First-principles data

According to DFT (LDA), Pb3ZrTi2O9 (Cmmm) has a calculated smallest direct gap of 2.058 eV.
At the PBE0 level, Ca3P2 (#164) shows a calculated smallest direct gap of 3.077 eV.
At the vdW-DF2 level, PbZnSSe (#156) (+0.75% [1-100] uniaxial strain) shows a calculated smallest direct gap of 0.339 eV.
Measurements on SiC (cubic, F-43m) find a smallest direct gap of 6.0 eV (300 K). At the DFT-HSE06 level, 15R-SiC (#160) shows a calculated smallest direct gap of 4.275 eV.
In the lab, MgGeN2 (Pna21) shows a band gap of 4.28 eV (film, optical transmittance). At the DFT-PBEsol level, MgGeN2 (R-3m) (+2% biaxial strain in the (0001) plane) shows a calculated smallest direct gap of 2.475 eV.
According to DFT-PBEsol, SnHf2SiO8 (#71) has a calculated smallest direct gap of 2.049 eV.
According to vdW-DF, Ba2TiZrO6 (P4/mmm) (on the lattice of Ba2HfZrO6) has a calculated smallest direct gap of 2.242 eV.
When unstrained Al2O3 (α (sapphire), R-3c) is measured, the band gap is 8.8 eV. At the HSE06@PBE level, theta-Al2O3 (C2/m) (+2% biaxial strain in the (001) plane) shows a calculated smallest direct gap of 6.402 eV.
Measurements on CeO2 (Fm-3m) find a smallest direct gap of 3.37 eV (fluorite, powder, diffuse reflectance). According to HSEsol, ceria (CeO2) (#225) has a calculated smallest direct gap of 3.752 eV.
According to DFT-PBE, ordered AlP0.4As0.6 (#160) has a calculated smallest direct gap of 2.032 eV.
According to HSE06@PBE, Cd2SeTe (P3m1) has a calculated smallest direct gap of 0.855 eV.
According to HSE06@PBE, Al2BN3 (#156) (under 6 GPa pressure) has a calculated smallest direct gap of 6.187 eV.
At the HSE06@PBE level, RbBiS2 (#166) shows a calculated smallest direct gap of 2.402 eV.
At the DFT-HSE06 level, alpha-Bi2SeO5 (under biaxial strain of -4.5% in the (100) plane) shows a calculated smallest direct gap of 4.007 eV.
At the GLLB-SC level, ordered Cd0.5Zn0.5S (#160) (under biaxial strain of -1.5% in the (10-10) plane) shows a calculated smallest direct gap of 2.656 eV.
In experiments on GaAl2N3 (alloy, P63mc), the band gap is 4.87 eV (film, optical transmittance and reflectance). At the DFT-PBE level, GaAl2N3 (#156) (under biaxial strain of -0.5% in the (0001) plane) shows a calculated smallest direct gap of 3.075 eV.
According to HSE06@PBE, a sheet of Bi3Sb3SeS2Te6 (biaxial in-plane strain ε = +0.8%) has a calculated smallest direct gap of 1.400 eV.
According to rev-vdW-DF2, MoSeTe (Pm) (+1.5% uniaxial strain along [001], other dimensions held) has a calculated smallest direct gap of 0.850 eV.
At the HSE06@PBE level, GeSi5N8 (Pm) (+1.5% biaxial strain in the (001) plane) shows a calculated smallest direct gap of 5.456 eV.
According to DFT-HSE06, a sheet of YSbTe2Se has a calculated smallest direct gap of 1.607 eV.
According to HSE06@PBE, Na2CdPbO4 (#119) (under 3 GPa pressure) has a calculated smallest direct gap of 2.609 eV.
At the PBEsol0 level, LaLuAl2O6 (I-42m) (+3% biaxial strain in the (001) plane) shows a calculated smallest direct gap of 6.295 eV.
At the WC level, ordered Ga0.5Al0.5N (#156) shows a calculated smallest direct gap of 2.628 eV.
At the HSE06@PBE level, AuBiCl4 (#65) (under 3 GPa pressure) shows a calculated smallest direct gap of 2.053 eV.
According to PBE0@PBE, ordered LiCl0.8Br0.2 (#71) (under 5 GPa pressure) has a calculated smallest direct gap of 8.222 eV.
According to PBEsol+D3(BJ), MgCdZn2O4 (Amm2) (-1.2% biaxial strain in the (001) plane) has a calculated smallest direct gap of 0.635 eV.
According to PBEsol+D3(BJ), Sn2SSe3 (P-3m1) (P-3m1 order with 25% unlike pairs) (remark: doubtful: it relaxed to a cell whose proportions differ from the given one's by over 8%) has a calculated smallest direct gap of 0.460 eV.
According to LDA (VWN), ordered Ge0.5Sn0.5O2 (#65) (-1.5% [010] uniaxial strain) has a calculated smallest direct gap of 0.957 eV.
Measurements on InP (F-43m) find a band gap of 1.35 eV (300 K). According to DFT-PBE, zinc-blende InP (#216) has a calculated smallest direct gap of 0.432 eV.
According to HSEsol, a sheet of GaS has a calculated smallest direct gap of 3.770 eV.
At the DFT (LDA) level, ordered CdSe0.25Te0.75 (#8) shows a calculated smallest direct gap of 0.291 eV.
According to DFT (LDA), HfSi4C5 (P3m1) has a calculated smallest direct gap of 1.010 eV.